1. Y3Mg3AuAl2 [P-62m]: DFT-r2SCAN field gradient Vzz (Y) -4.41 ×10²¹ V/m², field gradient's asymmetry (Y) 0.59, field gradient Vzz (Mg) 0.16 ×10²¹ V/m², field gradient's asymmetry (Mg) 0.24, quadrupole coupling size (Mg) 0.771 MHz, highest NQR line (Mg) 0.229 MHz
2. V12Au3Al [Pmmm]: DFT-r2SCAN mean Bader charge (V) 0.54 e, mean Bader charge (Au) -2.03 e, mean Bader charge (Al) -0.36 e
3. Cs2PbNpS4 [P2/m, monoclinic]: r2SCAN+rVV10 nearest neighbours (Np–S) 2.67 Å, nearest neighbours (Pb–S) 2.96 Å, nearest neighbours (Cs–S) 3.39 Å
4. LuAlB4 [Pbam]: DFT-r2SCAN volume 9.8 Å³/atom [measured: volume 9.80 Å³/atom (diffraction)]
5. Hf3Rh2Ir [P-3m1, trigonal]: DFT-r2SCAN field gradient Vzz (Rh) 0.37 ×10²¹ V/m², field gradient's asymmetry (Rh) 0.00
6. BaCa2LaPd [P4/mmm, tetragonal]: DFT-r2SCAN (remark: metallic, and in good metals electrons carry most of the heat) bulk over shear modulus 1.85, longitudinal sound speed 3.46 km/s, transverse sound speed 1.94 km/s, mean sound speed 2.16 km/s, Debye temperature 189 K, minimum lattice thermal conductivity 0.35 W/(m K)
7. HfTiFe2Rh2Al2 [P-4m2]: DFT-r2SCAN mean Bader basin volume (Hf) 12.0 Å³, mean Bader basin volume (Ti) 9.1 Å³, mean Bader basin volume (Fe) 15.5 Å³, mean Bader basin volume (Rh) 22.1 Å³, mean Bader basin volume (Al) 6.6 Å³
8. TlSrCrF6 [Imma, orthorhombic]: r2SCAN+U nearest neighbours (Cr–F) 1.89 Å, nearest neighbours (Sr–F) 2.37 Å, nearest neighbours (Tl–F) 2.79 Å
9. YPd3Ga2 [P63/mmc, hexagonal]: DFT-r2SCAN states at the Fermi level per eV per atom of its element (Y 4d) 0.56, states at the Fermi level per eV per atom of its element (Pd 4d) 0.24, states at the Fermi level per eV per atom of its element (Ga 4s) 0.065, states at the Fermi level per eV per atom of its element (Ga 4p) 0.36
10. C5H9N3S [P-1, triclinic]: r2SCAN+rVV10 elastic constant (C45) -4.0 GPa, elastic constant (C46) 4.8 GPa, elastic constant (C56) -2.4 GPa
11. Sr7CaPd2O12 [R32, rhombohedral]: DFT-r2SCAN distance to the next valence band 0.22 eV
12. Nb2CoRh [P4/mmm, tetragonal]: DFT-r2SCAN magnetic moment 0.00 μB/atom
13. merwinite (tricalcium magnesium disilicate): r2SCAN shifted to the HSE06 gap refractive index at 589 nm (at 13° from a) 1.72, refractive index at 589 nm (along b) 1.73, refractive index at 589 nm (at 16° from c) 1.74 [measured: refractive index 1.711 (merwinite, at 589 nm)]
14. Sc2HfCo3 [P4/mmm, tetragonal]: DFT-r2SCAN interband ε2 (0.5 eV) 26, interband ε2 (0.75 eV) 10, interband ε2 (1 eV) 11, interband ε2 (1.25 eV) 12, interband ε2 (1.5 eV) 13, interband ε2 (2 eV) 14
15. TlPbI2Cl [Cmcm, orthorhombic]: r2SCAN+rVV10 shifted to the HSE06 gap refractive index at 589 nm (along a) 2.66, refractive index at 589 nm (along b) 2.59, refractive index at 589 nm (along c) 2.40
16. Mn3Zn2N [P4132, cubic]: DFT-r2SCAN mean Bader charge (Mn) 0.72 e, mean Bader charge (Zn) -0.30 e, mean Bader charge (N) -1.55 e
17. Sc8HfZr2 [C2/m]: DFT-r2SCAN nearest neighbours (Sc–Zr) 3.13 Å, nearest neighbours (Sc–Hf) 3.17 Å, nearest neighbours (Sc–Sc) 3.17 Å
18. Cu3GaCr8Se16 [R3m, rhombohedral]: DFT-r2SCAN elastic constant (C11) 124 GPa, elastic constant (C12) 58.9 GPa, elastic constant (C13) 56.3 GPa, elastic constant (C33) 124 GPa, elastic constant (C44) 29.8 GPa, elastic constant (C14) -2.1 GPa
19. RaVSi2O7 [I4/mmm, tetragonal]: r2SCAN+U mean spins with what they induce (V) 1 μB
20. CsYCdSe3 [Cmcm]: r2SCAN+rVV10 band centre from the valence band top (filled shells, Se 4p) -1.62 eV
21. BiIn3Se6 [P21/m, monoclinic]: r2SCAN+rVV10 gap slope with pressure -71.8 meV/GPa, calculated gap slope with log volume 2.01 eV, calculated least direct gap slope with log volume 1.22 eV, hydrostatic bulk modulus 28.0 GPa
22. CaCuF4 [I41/a, tetragonal]: r2SCAN+U formation energy -3.02 eV/atom
23. ScInO3 [Pnma, orthorhombic]: DFT-r2SCAN electrons per atom (filled shells, Sc 3d) 1.2, band centre from the valence band top (filled shells, Sc 3d) -2.37 eV, electrons per atom (filled shells, In 5s) 0.5, band centre from the valence band top (filled shells, In 5s) -4.89 eV, electrons per atom (filled shells, In 5p) 0.7, band centre from the valence band top (filled shells, In 5p) -3.06 eV
24. Cs2HgTl2Te2 [C2/m, monoclinic]: r2SCAN+rVV10 electron density of states mass 0.82 m_e, effective density of conduction states at 300 K 1.8e+19 per cm³, distance to the next conduction band 1.14 eV, hole mass 0.47 m_e, hole density of states mass 1.5 m_e, effective density of valence states at 300 K 4.4e+19 per cm³